DFT results

| Crystal | Symmetry | lab value | Functional | Theoretical band gap [eV] |
|---|---|---|---|---|
| BaSb2Xe5F22 | Fmmm | - | an optimally tuned hybrid with spin-orbit coupling | 8.22 |
| In3Zn4N5F2 | I-4m2 | - | HSE06 | 1.43 |
| PtRbBr3 | C2/m | - | HSE06 | 2.81 |
| ordered Mg0.5Zn0.5O | Pmc2_1 | Mg0.5Zn0.5O (alloy, P63mc): band gap = 4.5 eV (film) | HSE06 | 3.84 |
| Hg2Zn2S3O12 | C2/c | - | HSE06 | 4.00 |
| LiNa2I5 | P-3m1 | - | G0W0 with spin-orbit coupling | 3.14 |
| Al2CsOF5 | Imma | - | HSE06 | 6.34 |
| calcium monofluoride (CaF) | P4/nmm | - | r2SCAN | 0.00 |
| AgYS2 | I4_1md | - | DD-r2SCANH with spin-orbit coupling | 2.21 |
| MgCdSe4C4N4 | P-1 | - | HSE06 | 3.63 |
| AlPS4 | P222 | - | HSE06+D3 | 3.71 |
| Ga4AlN5 | Imm2 | Al0.2Ga0.8N (alloy, wurtzite, P63mc): band gap = 3.88 eV (film, 295 K, optical transmission) | HSE06 | 3.40 |